Computed values

Formula & Space group & System & Method & Remark & Result & expt. \\
\hline
Sr16Ti6IrNbO32 & P1 & - & r²SCANh & - & computed band gap 2.0 eV & - \\
K$_3$La$_2$V$_3$O$_{12}$ & C2/c & - & r2SCAN & - & bulk modulus 42 GPa & - \\
Ti$_4$C$_3$Sb$_2$ & P$\bar{3}$m1 & - & r2SCAN & - & formation energy -0.8 eV per atom & - \\
Hf$_{18}$Sn$_5$OsO$_{48}$ & C2 & - & r2SCAN & - & volume 12 Å³ per atom & - \\
Al2Si2Te7 & C2 & - & r2SCAN & - & formation energy -0.3 eV per atom & - \\
epsilon1-Cu$_3$Ge & - & - & the RPA on the rivals' mixture (on r²SCAN's orbitals) & - & energy above the rivals' mixture by the RPA -19 meV per atom & - \\
Cu$_2$GaAlS$_4$ & I$\bar{4}$ & (110) slab & r2SCAN & - & surface energy 0.6 J/m² & - \\
BaMnF$_4$ & Cmc2$_1$ & - & r²SCAN+U & - & formation energy -3.6 eV per atom & - \\
Mg$_3$Pt$_6$Ga$_2$Pb & I4/mmm & - & r2SCAN & - & formation energy -0.7 eV per atom & - \\
ordered V$_3$Ge$_{0.5}$Si$_{0.5}$ & Pm$\bar{3}$ & - & r2SCAN & - & formation energy -0.4 eV per atom & - \\
W$_2$Si & P4/nmm & - & vdW-DF-cx & - & computed band gap 0.0 eV & - \\
wurtzite InN & P6$_3$mc & - & r2SCAN & - & density 6.86 g/cm³; cohesive energy 3.69 eV/atom & density = 6810 kg/m³, or 6.81 g/cm³ (wurtzite, 300 K), cohesive energy = 3.86 eV per atom (heats of formation) \\
In$_3$GaSe$_4$S$_2$ & I4$_1$/amd & interstitial Ag & r²SCAN+rVV10 & - & volume that one added Ag atom takes up 4.2 Å³; change of the cell's net moment with one Ag atom added 0.00 μB & - \\
Mg2Al2Te2Se3 & P-3m1 & - & a hybrid's calculation of manganese's light (HSE06 ΔSCF on r²SCAN+U's structure, scaled to measurement) & - & energy of Mn²⁺'s emission 1.84 eV & - \\
Li$_{12}$Ag$_{12}$Cu$_{10}$Se$_3$I$_{32}$ & P2 & - & r²SCAN+rVV10 & the magnetic order is undecided & magnetic moment 0.0 μB per atom & - \\
Pt8GaAs & P4/m & (312) surface & r²SCAN+rVV10 & - & surface energy 1.4 J/m² & - \\
Ca$_2$Hf$_3$O$_8$ & P$\bar{1}$ & - & HSE06 & - & computed band gap 5.4 eV & - \\
monticellite (CaMgSiO$_4$) & - & - & DD-RSH-CAM & - & computed band gap 8.9 eV & - \\
TaAlB4 & P6/mmm & interstitial H & r2SCAN & in a cell of 18 atoms & binding energy of one added H atom -1.94 eV; volume that one added H atom takes up 3.9 Å³ & - \\
LaSCl & F$\bar{4}$3m & (110) slab & r²SCAN+rVV10 & - & ionization energy 5.7 eV & - \\
NaAg$_3$Ge$_2$O$_6$ & P1 & - & HSE06 & - & computed band gap 1.8 eV & - \\
Zn$_5$Se$_4$F$_2$ & I4$_1$/amd & - & r²SCAN+rVV10 & - & density 5.16 g/cm³; energy above competing phases 29 meV/atom; cohesive energy 3.20 eV/atom & - \\
BaCa$_4$Pt$_2$In & I4/mcm & - & r2SCAN & - & volume 30 Å³ per atom & - \\
Gd$_3$Be$_2$AlO$_8$ & P2$_1$/c & interstitial H & r2SCAN & - & volume that one added H atom takes up 4.9 Å³; change of the cell's net moment with one H atom added 0.14 μB & - \\